First-principles data

In₃P₂Sb (space group P3m1, trigonal), Si_Sb center, 1 of 4 replaced by r2SCAN → lattice constant a 4.270 Å, lattice constant c 10.64 Å, mean distance from the doped site to its 4 nearest neighbours 2.565 Å, change in volume per atom -2.519 %
ordered Hf₀.₅Zr₀.₅Si (space group Pmc2₁, orthorhombic), (010) surface plane, 5.3 Å thick film by PBE → surface energy 2.3 J/m2
hexagonal gallium phosphide, (112̄0) surface plane, 11.5 Å thick film by RPBE+D3 (remark: doubtful: it includes the strain energy of another functional's geometry) → surface energy 0.9 J/m2 [experiment: GaP (zinc-blende, F-43m): surface energy = 1.9 J/m² ((110) face)]
Ir-Ni-Cu-Al compound IrNi₂Cu₂Al₅ (space group Cm, monoclinic) by r2SCAN → volume 14 Å³/atom
Al3Ta3N8 (space group R-3m), C substituting for N (next to 3 Al and 1 Ta), 1 in 16 by PBE → substitution energy 3.9 eV
C54 titanium disilicide, (001) surface plane, 6.4 Å thick film by PBE → mean distance to the nearest neighbour 2.543 Å, distance between the film's outermost nuclei 4.326 Å, shortest distance between two atoms 2.521 Å
Cu3Se2 (space group P-421m), (100) surface, 9.4 Å film by PBE → work function 5.3 eV
Pb3SeTe2 (space group P-3m1), (10-10) surface, 7.9 Å film by PET-OMat-S (machine-learned potential) → surface energy 0.3 J/m2
Ag-Cu-Al compound AgCuAl (space group P3m1, trigonal), (112̄0) surface plane, 4.2 Å thick film by PBEsol → surface energy 1.4 J/m2
sodium manganese chloride (Na₂MnCl₄) (space group Pbam, orthorhombic), (010) surface plane, 6.0 Å thick film by revPBE → magnetic moment 0.7 μB/atom
InGaSTe (space group Pmn21) by PBEsol → electron effective mass 0.24 m_e
ordered Si₂.₅Ge₀.₅N₄ (space group Pm, monoclinic), neutral V_Si center (site 3 of 5), 28-site supercell by r2SCAN → net spin moment of the cell 3.999 μB
CuTe₂Cl (space group P2₁/c, monoclinic), free-standing 2D crystal, 1L nanosheet by PBE+D3(BJ) → mean distance to the nearest neighbour 2.434 Å, height between the outermost atoms 2.904 Å, lattice constant a 5.002 Å, lattice constant b 8.034 Å
beta-indium monoselenide, free-standing 2D crystal, 1L nanosheet by LDA (remark: doubtful: it includes the strain energy of another functional's geometry) → formation energy -0.4 eV/atom
Tl4In4ICl3Br4 (space group I4mm) by LDA (remark: doubtful: the cell and its end members may not have kept one structure) → energy of mixing from TlInClBr and TlInIBr in the P4mm structure 8.202 meV/atom
HfZrTiMoSi₈ (space group P2, monoclinic) by r2SCAN (remark: doubtful: it includes the strain energy of another functional's geometry) → formation energy -0.5 eV/atom
Al2SeS (space group R3m), Br substituting for S (site 1 of 2), 1 in 8 by PBE+D3(BJ) → lattice constant a 3.649 Å, lattice constant c 48.13 Å, mean distance from the doped site to its 3 nearest neighbours 2.684 Å, change in volume per atom 1.035 %
Zn-Al compound ZnAl (space group R3̄m, rhombohedral), Pb_Al center, 1 of 16 replaced by PBE → density of states within about 0.4 eV of the Fermi level 0.324 states/eV per atom
silicon carbide (space group P3m1, trigonal), (112̄0) surface plane, 4.6 Å thick film by PBE → mean distance to the nearest neighbour 1.687 Å, distance between the film's outermost nuclei 3.120 Å, shortest distance between two atoms 1.384 Å
ZnTe, (110) film, about 9 Å thick, with S for the outermost Te by PBE → ionization potential 5.5 eV
ordered Hf₀.₅Zr₀.₅O₂ (space group P4̄m2, tetragonal), neutral V_Zr center, 48-site supercell by vdW-DF-C09 → net spin moment of the cell 4 μB, largest spin moment on one atom 0.665 μB
iridium palladium silicide (IrPdSi₂) (space group Pmm2, orthorhombic), Ga_Si center (site 4 of 6), Ga doping level: 8.33% by PBE → density of states within about 0.4 eV of the Fermi level 0.322 states/eV per atom
indium oxide, film with its surfaces parallel to the (0001) planes, ~10 Å thick, outermost In replaced by Y by LDA → ionization potential 4.2 eV
Hf2ZrTiO8 (space group C222) by HSE06 → theoretical band gap 4.6 eV
tantalum tungsten molybdenum nitride (TaWMoN₃) (space group Pmn2₁, orthorhombic), neutral V_N center (next to 2 Mo, 3 Ta and 1 W), 24-site supercell by LAK → density of states within about 0.4 eV of the Fermi level 0.363 states/eV per atom
orthorhombic ZnSb (space group Pbca), (001) surface, 4.0 Å film by PBEsol → electron affinity 3.7 eV
SnS2 (space group I-42d), (110) surface, 8.7 Å film by PBE → surface energy 0.5 J/m2
alpha-tin selenide (space group Pnma, orthorhombic), free-standing 2D crystal, 1L nanosheet by LDA → theoretical smallest direct gap 0.982 eV [experiment: bulk SnSe (orthorhombic (GeS-type, Pnma)): smallest direct gap = 1.07 eV (single crystal, 20 K, photoreflectance)]
nickel indium antimonide (Ni₂InSb) (space group Pmn2₁, orthorhombic), (100) surface plane, 3.8 Å thick film by PBE → density of states within about 0.2 eV of the Fermi level 0.725 states/eV per atom
silver bifluoride (space group R3̄m, rhombohedral), Mn_Ag center, 1 of 8 replaced by PBEsol (remark: doubtful) → substitution energy -1.4 eV
half-Heusler YAuSn (space group F-43m), (110) surface, 9.4 Å film by PBE (remark: doubtful: it includes the strain energy of another functional's geometry) → surface energy 1.2 J/m2
tin zinc selenide (SnZnSe₂) (space group R3m, rhombohedral), free-standing 2D crystal, 3L by PBE+D3(BJ) (remark: doubtful) → electron affinity 4.0 eV